r2SCAN+rVV10, at 300 K with vibrations run on Rb2ZnBe2Te4 [Ibam] finished: V(300 K) from r2SCAN with phonon contributions = 30.44 Å³/atom
r2SCAN, at 300 K with vibrations run on MgBe2N2 [P-3m1] finished: V(300 K) from r2SCAN with phonon contributions = 7.71 Å³/atom [experiment: volume = 7.70 Å³/atom (diffraction)]